{"compound": "Bi2ZnO5", "space_group": "Pbca", "method": "HSE06", "theoretical smallest valence-to-conduction band separation at the same k-point [eV]": 1.40, "theoretical band gap in the presence of spin-orbit coupling [eV]": 1.40}
{"compound": "Rb8Ce2GdTaS12", "space_group": "C2", "method": "r²SCAN+rVV10", "remark": "the magnetic order is undecided", "magnetic moment per atom [μ_B/atom]": 0.29}
{"compound": "Ta9Zn2", "space_group": "P-1", "system": "(001) surface", "method": "r2SCAN", "r2SCAN molecular adsorption energy of H₂O [eV]": -0.42}
{"compound": "Mo₂N₆Pd₂Ta₅", "space_group": "No. 160", "method": "r²SCAN+rVV10", "V/N [Å³ per atom]": 11.5}
{"compound": "Mn₃O₈P₂", "space_group": "No. 14", "method": "HSE06", "V/N [Å³ per atom]": 12.4, "lab value": "volume 12.00 Å³/atom (diffraction)"}
{"compound": "Au₁₄In₃LiZn₁₀", "space_group": "No. 194", "system": "H interstitial (Hᵢ)", "method": "r2SCAN", "binding energy of a single interstitial H atom [eV]": -0.60, "change in cell volume induced by one extra hydrogen atom [Å^3]": 4.8, "difference in total cell magnetic moment (with minus without one interstitial H atom) [μB]": 0.00}
{"compound": "AgIn15Mo8O48", "space_group": "Cm", "method": "r²SCANh", "theoretical band gap [eV]": 1.89}
{"compound": "Cu₃O₆Sr₂Y", "space_group": "No. 123", "method": "r2SCAN", "formation enthalpy [eV atom⁻¹]": -2.13}